First-principles data

With HSE06, we obtain for aluminium tantalate (I41md, No. 109) (temperature: 300) a largest principal value of the lattice thermal conductivity tensor at 300 K (HSE06, phonon BTE) of 10.87 W m-1 K-1, an average isotopically pure lattice thermal conductivity at 300 K (BTE, HSE06) of 10.79 W m-1 K-1, a four-phonon scattering fraction for heat-carrying phonons at 300 K (BTE, HSE06) of 4.8 %, a HSE06 BTE mean free path Λ50 at 50% thermal conductivity accumulation at 300 K of 43.5 nm, a HSE06 lattice thermal conductivity in the a direction at 300 K from the phonon BTE of 10.87 W m-1 K-1 and a lattice thermal conductivity along the b axis at 300 K from the Boltzmann transport equation with HSE06 of 10.87 W m-1 K-1. Experimentally, AlTaO4 (C2/m) has a thermal conductivity of 3.9 W/(m K) (polycrystal, 94.5% dense, 298 K, laser flash with DSC heat capacity). Calculations on LiTlS2 (I-42d, No. 122) with HSE06 yield a computed min. direct gap of 2.20 eV. Calculations on BN (F-43m) with r2SCAN with independent particles and HSE06's gap, at long wavelengths yield a long-wavelength birefringence in the independent-particle approximation of 0.000 and a static refractive index in the independent-particle approximation of 2.04. In experiments on it, the refractive index is 2.12 (cubic). In experiments on BN (hexagonal layered (hBN), P63/mmc), the size of the birefringence is 0.9 (single crystal, at 250 nm, optically negative, imaging spectroscopic ellipsometry). Calculations on a (112)-oriented surface of Ca2SmTaO6 (P21, No. 4) with r2SCAN yield a surface energy per unit area of 1.32 J/m². With r2SCAN, we obtain for a (10-13)-oriented surface of WZ aluminum arsenide a surface energy per unit area of 0.97 J/m². Calculations on HgVO3 (P-1) (carriers: holes) with HSE06 with spin-orbit coupling where it matters, averaged at 300 K, over all directions yield a direction-averaged hole mass from HSE06 of 0.95 mₑ. With r2SCAN, we obtain for a (10-13)-oriented surface of SrLaCeN3 (P3m1, No. 156) a surface energy per unit area of 0.89 J/m². Calculations on Y3C2 (P-3m1, No. 164) with r2SCAN yield an E_form of -0.42 eV per atom.